Task: estimate the PBE result for a (11-20) slab of trigonal YScO3 (yttrium orthoscandate) [P3m1] (3.5 Å slab).
Answer: ionization potential 5.01 eV

Q: What does PBE+D3(BJ) give for a free-standing 2D crystal of orthorhombic ordered Zr0.75Ti0.25Se2 [Pmm2] (thickness 1 layer)?
A: The mean distance to the nearest neighbour is 2.558 Å, the height between the outermost atoms is 6.101 Å, the lattice constant a is 3.700 Å and the lattice constant b is 10.51 Å.

Q: What does r2SCAN give for tetragonal NaLiGa2Te4 [I-4]?
A: The volume is 32.2 Å³/atom.

Q: What does r2SCAN give for orthorhombic MnCoF4 [Cmmm] (remark: not the ground state; doubtful: it includes the strain energy of another functional's geometry)?
A: The formation energy is -2.57 eV/atom.

Task: estimate the PBE0@PBE result for the (10-10) wurtzite cadmium(II) telluride surface (12.1 Å slab).
Answer: electron affinity 3.58 eV
Experiment gives CdTe (F-43m) an electron affinity of 4.4 eV (approximate value).

Task: estimate the PBE result for a (001) slab of orthorhombic FeB (iron monoboride) [Cmcm] (5.9 Å slab) (remark: doubtful: it includes the strain energy of another functional's geometry).
Answer: surface energy 3.00 J/m2

Task: estimate the r²SCAN+rVV10 result for MnBiSbTe4 [R3m].
Answer: largest spin moment on one atom 4.320 μB

Task: estimate the PET-MAD-S 1.6 (machine-learned potential) result for the (11-20) surface of ZrTi3N4 [R-3m] (6.1 Å film).
Answer: surface energy 2.93 J/m2

Task: estimate the r²SCAN+rVV10 result for the (100) tetragonal tungstic oxide surface [P4/ncc] (7.9 Å slab).
Answer: surface energy 1.12 J/m2

Task: estimate the PET-MAD-S 1.6 (machine-learned potential) result for tetragonal ordered Ta0.5Nb0.5Ru [P4/mmm] (remark: without LO-TO splitting).
Answer: highest zone-center phonon 193 cm-1

Task: estimate the r2SCAN result for Ge incorporated on the B sublattice (GeB) in calcite-type gallium orthoborate (1 of 8 replaced).
Answer: lattice constant a 4.630 Å, lattice constant c 14.30 Å, mean distance from the doped site to its 3 nearest neighbours 1.771 Å and change in volume per atom 3.270 %

Q: What does LDA give for the (010) orthorhombic ordered W0.5Mo0.5 surface [Imma] (4.4 Å slab) (remark: doubtful: it includes the strain energy of another functional's geometry)?
A: The surface energy is 3.47 J/m2.

Q: What does LDA give for a free-standing 2D crystal of Ni2Ga2S4BrCl3?
A: The density of states within about 0.4 eV of the Fermi level is 0.405 states/eV per atom and the largest spin moment on one atom is 0.000 μB.

Q: What does PBE give for In incorporated on the Si sublattice (InSi) in tetragonal LaMnSi [P4/nmm] (12.5% In substitution)?
A: The density of states within about 0.4 eV of the Fermi level is 0.918 states/eV per atom, the spin polarisation near the Fermi level is -43.05 %, the net spin moment of the cell is 14.78 μB and the largest spin moment on one atom is 2.187 μB.

Q: What does HSE06@PBE give for a free-standing 2D crystal of β-lead monoxide (2-layer)?
A: The theoretical band gap is 3.38 eV.
In the lab, bulk PbO (massicot, Pbcm) shows a band gap of 2.8 eV.

Task: estimate the vdW-DF-C09 result for the (110) CuAu-type NiPt surface (7.6 Å slab).
Answer: magnetic moment 0.48 μB/atom

Q: What does PBEsol give for the (100) tetragonal IrRh2Sn surface [I4/mmm] (4.0 Å slab)?
A: The mean distance to the nearest neighbour is 2.562 Å, the distance between the film's outermost nuclei is 3.353 Å and the shortest distance between two atoms is 2.501 Å.

Q: What does MACE-MPA-0 (machine-learned potential) give for cubic Mg3Tm [Pm-3m]?
A: The formation energy is -0.04 eV/atom.

Q: What does CHGNet 0.3.0 (machine-learned potential) give for the (110) surface of bcc Fe [Im-3m] (4.0 Å film)?
A: The surface energy is 1.26 J/m2.
Measurements on Fe (bcc, Im-3m) find a mean surface energy of 2.1 J/m².

Task: estimate the MACE-MPA-0 (machine-learned potential) result for a neutral W vacancy in WMoSe3Te [P3m1] (24-atom cell, from the pure elements) (remark: doubtful: it includes the strain energy of another functional's geometry).
Answer: formation energy 1.93 eV

Q: What does PBE give for rhombohedral AgInS2 (AIS) [R-3m]?
A: The volume is 20.3 Å³/atom.
Experiment gives it a volume of 19.76 Å³/atom (diffraction).

Q: What does PBE give for the neutral As self-interstitial (As_i) in monoclinic GaAl5As6 [C2/m] (36-site supercell, all Δμ = 0 relative to the elemental phases)?
A: The formation energy is 1.49 eV.

Task: estimate the PBEsol result for monoclinic Ta3Al3C5 [Cm].
Answer: density of states within about 0.4 eV of the Fermi level 0.283 states/eV per atom

Q: What does SCAN give for a neutral missing Zr atom (VZr) (site 2 of 2) in rhombohedral Zr3TaC4 [R-3m] (32-site supercell, all Δμ = 0 relative to the elemental phases) (remark: doubtful: it includes the strain energy of another functional's geometry)?
A: The formation energy is 9.10 eV.